Experimentally, CdS (F-43m) has a formation enthalpy of -148 kJ/mol (give or take 0.022, at 298 K, by oxide melt solution calorimetry). Calculations on zinc-blende CdS (F-43m) with GGA-PBE yield an E_f of -0.66 eV atom⁻¹.
With PW91, we obtain for ordered Sn0.25Si0.75 (P-4m2, no. 115) an E_f of 0.12 eV atom⁻¹.
With GGA-PBE, we obtain for ZrHf2CN2 (P3m1, no. 156) (remark: doubtful: it includes the strain energy of another functional's geometry) an E_f of -1.65 eV atom⁻¹.
As measured, CaB6 (Pm-3m) has a formation enthalpy of -28.6 kcal/mol, or -0.177 eV/atom (298 K). With LDA, we obtain for calcium boride (Pm-3m, no. 221) (remark: doubtful: it includes the strain energy of another functional's geometry) an E_f of -0.39 eV atom⁻¹.